Computed values

Crystal	Space group	Case	expt.	Theory	Remark	Result
titanium tin oxide (Ti₃Sn₇O₂₀)	Cmmm, #65	-	-	DFT (r2SCAN)	-	atomic volume 11.6 Å^3/atom
ZnBeTe2	R3m	-	-	DFT (r2SCAN)	-	bulk elastic modulus 54 GPa
calcium mercury titanium oxide (Ca₃HgTi₄O₁₂)	P4₂2₁2, #94	-	-	r2SCANh	-	magnetic moment per atom 0.00 μB per atom
Cs₆Ba₂Pd intermetallic	P3̄m1, #164	-	-	r2SCAN+rVV10	-	atomic volume 82.4 Å^3/atom
magnesium nickel scandium nitride (MgNiSc₃N₄)	Cmcm, #63	-	-	DFT (r2SCAN)	-	theoretical density 4.39 g cm⁻³; energy relative to the most stable decomposition products 72 meV/atom; crystal binding energy relative to isolated atoms 5.73 eV atom⁻¹; density of states at the Fermi level 0.18 per eV per atom
monoclinic ScOF	P2₁/c, #14	temperature: 300	-	hybrid DFT (HSE06)	-	lattice thermal conductivity along the most conductive direction at room temperature from the Boltzmann transport equation with HSE06 8.65 W/m-K; mean lattice contribution to the thermal conductivity at room temperature with all elements monoisotopic (Boltzmann equation, HSE06) 7.21 W/m-K; four-phonon scattering rate normalized to the total rate for heat-carrying phonons at room temperature (BTE at the HSE06 level) 8.1 %; Λ at κ_cum/κL = 0.5 (HSE06 phonon BTE, 300 K) 8.4 nm; a-axis lattice thermal conductivity at room temperature (BTE, HSE06) 5.73 W/m-K; phononic thermal conductivity κph parallel to the crystallographic b axis at room temperature from the BTE at the HSE06 level 7.26 W/m-K
spinel CdAl₂O₄	-	-	-	hybrid DFT (HSE06)	or more	min[E_CB2(k) − E_CB1(k)] for k near the CBM (HSE06) 3 eV
zinc titanium tin nitride (Zn₃TiSn₂N₆)	Pmc2₁, #26	-	-	DFT (r2SCAN)	-	magnetic moment per atom 0.00 μB per atom
TaW₃O₉F₃	R32, #155	-	-	DFT (r2SCAN)	-	variation of reflectance R with polarisation at 555 nm 3 points
luzonite-type In₀.₂₅Ga₀.₇₅As	-	-	-	r2SCAN+rVV10	-	magnetic moment per atom 0.00 μB per atom
Cu₄Hg₂Zn intermetallic	R3̄, #148	-	-	DFT (r2SCAN)	-	atomic volume 14.7 Å^3/atom
Ag₂HPO₄	Pmn2₁, #31	-	Ag2HPO4 (P3112): volume = 12.46 Å³/atom (diffraction)	DFT (r2SCAN)	-	atomic volume 12.4 Å^3/atom
ZrPd₂ intermetallic	I4/mmm, #139	-	-	r2SCAN, from the Fermi surface	-	average unscreened plasma frequency 4.42 eV
Pb4MgSe5	I4	-	-	r2SCAN+rVV10	-	atomic volume 27.5 Å^3/atom
magnesium selenide (Mg₃Se₄)	P3̄m1, #164	-	-	r2SCAN+rVV10	-	heat of formation -1.19 eV atom⁻¹
CoPN₂	Fdd2, #43	-	-	DFT (r2SCAN)	-	computed smallest direct gap 0.67 eV
delafossite-type CuTaN₂	-	-	volume = 12.38 Å³/atom (293 K, diffraction)	r2SCANh	-	atomic volume 12.3 Å^3/atom
NaLiAg₆Ni₂Pd₂O₁₂	R3, #146	temperature: 300	-	r2SCAN+U	-	κph ∥ c (300 K, BTE, r2SCAN with Hubbard U) 14.33 W/m-K
half-Heusler FeTiTe	-	-	-	r2SCAN+rVV10	-	magnetic moment per atom 0.00 μB per atom
Ag₇HgZrNb₇O₂₄	R3, #146	gap: HSE06, wavelength: 589, thickness: 500	-	r2SCAN with independent particles and HSE06's gap, at long wavelengths	-	index of refraction n(λ → ∞) at the independent-particle level 2.32; long-wavelength birefringence in the independent-particle approximation 0.085
CaNiCuP2	I-4m2	-	-	DFT (PBEsol)	-	resistivity of a square wire of width 8 nm at room temperature 30.6 μΩ·cm
silver indium sulfide (AgInS₂)	R3̄m, #166	-	-	DFT (r2SCAN)	-	magnetic moment per atom 0.00 μB per atom
NaSrLaZn3O6	Pna21	-	-	DFT (r2SCAN)	-	magnetic moment per atom 0.00 μB per atom
YZn₁₀Al₂ intermetallic	Fmmm, #69	-	-	DFT (r2SCAN)	-	heat of formation -0.19 eV atom⁻¹
cadmium beryllium telluride (CdBe₄Te₅)	I4̄m2, #119	temperature: 300	-	Boltzmann equation in r2SCAN+rVV10	-	orientation-averaged phonon thermal conductivity at room temperature from r²SCAN Boltzmann transport calculations 10.91 W/m-K; minimum over directions of the lattice thermal conductivity (LTC) at room temperature using r²SCAN with a dispersion correction 5.24 W/m-K; κL,max/κL,min (r2SCAN+vdW, 300 K) 2.6; mode-averaged phonon linewidth normalized by frequency at room temperature in r2SCAN with van der Waals corrections 0.6 %; coherence fraction κC/(κP + κC) at room temperature from r2SCAN BTE calculations 0.76 %
delafossite CuInO₂	R3̄m, #166	-	volume = 13.60 Å³/atom (diffraction)	r2SCAN+rVV10	-	atomic volume 13.5 Å^3/atom
Ge₃Se₂I₂	R3̄m, #166	-	-	r2SCAN+rVV10	-	bulk elastic modulus 33 GPa
Ga	Pnnm	-	-	DFT (r2SCAN)	-	heat of formation 0.10 eV atom⁻¹
copper zinc iodide (Cu₂ZnI₄)	Cmcm, #63	-	-	r2SCAN+rVV10	-	magnetic moment per atom 0.00 μB per atom
lanthanum indium sulfide (LaInS₂)	R3̄m, #166	-	-	hybrid DFT (HSE06)	-	computed energy band gap 1.98 eV
zinc indium tin phosphide (ZnIn₂SnP₄)	P4̄2m, #111	-	-	DFT (r2SCAN)	-	theoretical density 4.62 g cm⁻³; energy relative to the most stable decomposition products 9 meV/atom; crystal binding energy relative to isolated atoms 3.20 eV atom⁻¹
Li2Ba6AgRe3N12	P21/m	-	-	r2SCAN with the gap of HSE06, with independent particles	-	film k at 193 nm 1.17; film n at 193 nm 2.25